Computed values

At the r2SCAN+rVV10 level, GeTe in No. 194 shows a calculated electronic band gap of 0.00 eV. In experiments on GeTe (distorted rock salt, R3m), the band gap is 0.6 eV.
At the HSE06+D3(BJ) level, C₁₀H₈Br₂Cl₂P₂Pt in No. 2 shows a calculated direct gap Eg,dir of 2.877 eV.
At the r2SCAN level, Cu₂SnTe₃ in No. 9 (P1 order) shows an E_f of -0.18 eV/atom. When Cu2SnTe3 (phase not stated) is measured, the formation enthalpy is -118.7 kJ/mol (298 K, EMF).
According to MACE-MPA-0 (machine-learned potential), MnCoPd₂Cu₈ in No. 107 has a bulk elastic modulus of 134 GPa.
According to PBEsol, AuSbTe₂ in No. 38 has an E_f of -0.08 eV/atom.
At the vdW-DF level, NbF₅ in No. 85 shows an effective mass of electrons of 3.77 m_e.
At the r2SCAN+D3(BJ) level, ZrSnSe2Te2 in P-3m1 (+3% biaxial strain in the (0001) plane) shows a V/N of 30.4 Å^3/atom.
At the LDA level, CsCaP in No. 129 shows a hole effective mass (harmonic mean over directions) of 0.936 m_e, a Hill-averaged shear modulus GH of 13.44 GPa, a Hill-averaged Young's modulus of 34.70 GPa, a C11 of 53.91 GPa and a C12 of 11.11 GPa.